Calculated properties

compound  space group  case  theory  result  lab value
InI  -  freestanding sheet  GGA-PBE  calculated smallest direct gap 1.988 eV  -
C54 TiSi2  Fddd  +2% biaxial strain in the (001) plane  LDA  lattice constant a 4.828 Å; lattice constant b 8.300 Å; lattice constant c 8.403 Å; density 4.105 g/cm³; mean distance to the nearest neighbour 2.517 Å; shortest distance from Ti to its first shell of neighbours 2.522 Å  TiSi2 (Fddd): a = 4.8, b = 8.27, c = 8.55 Å (quoted from Rosenkranz and Frommeyer, on the paper's own axes); unstrained TiSi2 (Fddd): density 4.1 g/cm³
HfZr5N6  P2/m, no. 10  biaxial ε∥ = -1.2%, (001) plane  GGA-PBEsol  longest distance from Zr to its first shell of neighbours 2.290 Å; strain normal to the (001) plane 0.973 %  -
AsF5  I4/m, no. 87  -  PBE+D3(BJ)  lowest optical phonon at the zone centre (negative if imaginary) -110.8 cm⁻¹; mean electronic relative permittivity 2.156  -
CaCO3  Pnma  +0.8% biaxial strain in the (001) plane  SevenNet-0+D3(BJ) (machine-learned potential)  volume 12.6 Å³/atom  unstrained CaCO3 (Pnma): volume 11.35 Å³/atom (diffraction)
V3Mn3Ga2N2  P-4m2, no. 115  biaxial ε∥ = -1.5%, (110) plane  GGA-PBE  density of states within about 0.2 eV of the Fermi level 0.862 states/eV per atom; spin polarisation near the Fermi level -3.72 %; largest spin moment on one atom 1.784 μB; energy relative to the unstrained cell 5.602 meV/atom; mean in-plane stress, positive in tension -5.196 GPa  -
B11 ZrAg  -  -  r²SCAN  elastic constant C13 94.95 GPa; elastic constant C33 154.4 GPa; elastic constant C44 72.06 GPa; Poisson's ratio (Hill average) 0.306; longitudinal speed of sound in a polycrystal 4.713 km/s; transverse speed of sound in a polycrystal 2.492 km/s  -
Ru3Rh2  C2/m  +4.5% shear strain between [001] and [010]  GGA-PBE  density of states within about 0.2 eV of the Fermi level 1.032 states/eV per atom; energy relative to the unstrained cell 12.23 meV/atom; shear stress 6.320 GPa  -